Calculated properties

Formula; Space group; Case; Functional; Remark; Result; measured
(110) Pt8Ti surface; I4/mmm; -; r2SCAN; -; surface energy γ 1.90 J/m^2; -
zinc-blende GaN; F-43m; -; r2SCAN; -; magnetic moment 0.00 μB/atom; -
(001) O7Pb3Ti2 surface; I4/mmm; -; band alignment (HSE06, as a correction to r2SCAN+rVV10); the crystal distorts in a learned potential; "height of the HSE06 conduction band edge above the water reduction level at pH 7 1.59 eV; E(O₂/H₂O) − EV (HSE06, pH 7) -0.21 eV; HSE06 limiting driving force for water splitting at pH 7 on the most stable surface -0.21 eV"; -
Cs2MgSnTe4; I-42m; -; a fit to the RPA's screening (on r2SCAN's bands); -; screening parameter μ 1.12 Å⁻¹; -
HgRuTi4; P4/mmm; -; r2SCAN; the magnetic order is undecided; "maximum local moment m_max 0.28 Bohr magnetons; saturation magnetic polarisation Js 0.00 T; modulus of the electron spin polarization P(EF) 0.00 %; energy advantage of parallel spin alignment over the best alternative arrangement 0.0 meV per magnetic atom"; -
B4O9Sm2; P-1; -; r2SCAN; -; "mass per unit volume 5.62 g/cm^3; energy above the convex hull of competing phases 2 meV per atom"; -
HgLa2Sb4; P-4m2; -; r2SCAN+rVV10; -; bulk modulus K 60 GPa; -
yttrium pentaphosphide; P21/m; -; HSE06; -; calculated band gap Eg 0.70 eV; -
Pb31RuSe32; Fmm2; -; r2SCAN+rVV10; -; calculated band gap Eg 0.07 eV; -
Cu2Au5In; I4/mmm; (001) surface; r2SCAN; -; surface energy γ 0.84 J/m^2; -
GaInO5Zn2; P63/mmc; -; r2SCAN+rVV10; -; bulk modulus K 177 GPa; -
wurtzite InN; P63mc; (21-30) surface; r2SCAN+rVV10; -; surface energy γ 1.72 J/m^2; -
(100) Au3Nd3Sb4 surface; I-43d; -; r2SCAN+rVV10; -; surface energy γ 1.27 J/m^2; -
Ag7Br48Cs16NaNd8; Fm-3m; -; HSEsol; 4f moments left out; magnetic moment 0.00 μB/atom; -
AsPb2Te4; C2/m; -; r2SCAN+rVV10; -; formation energy -0.13 eV atom⁻¹; -
MnN2W; Pbcm; -; r2SCAN; -; magnetic moment 0.00 μB/atom; -
Ba5V5O14; P-3m1; -; r2SCAN; -; "mass per unit volume 5.57 g/cm^3; energy above the convex hull of competing phases -2 meV per atom; cohesive energy of the solid 6.03 eV atom⁻¹"; -
Br3Cl3GdK3; P21; -; r2SCAN+rVV10; -; formation energy -2.27 eV atom⁻¹; -
Al6La4O15; C2/c; -; HSE06; -; formation energy -3.29 eV atom⁻¹; -
Al3C6Zr4; P63/mmc; -; r2SCAN; -; bulk modulus K 209 GPa; -
Ni2Sb2Sm; P4/nmm; -; r2SCAN; 4f moments left out; magnetic moment 0.00 μB/atom; -
Co2SnAs; P21/c; -; r2SCAN+rVV10; -; formation energy -0.11 eV atom⁻¹; -
Ta2O5; Pmmn; -; r2SCAN; -; magnetic moment 0.00 μB/atom; -
alpha-Cr2O4Sr; -; -; HSE06; -; volume 12.5 Å³/atom; volume 12.51 Å³/atom (diffraction)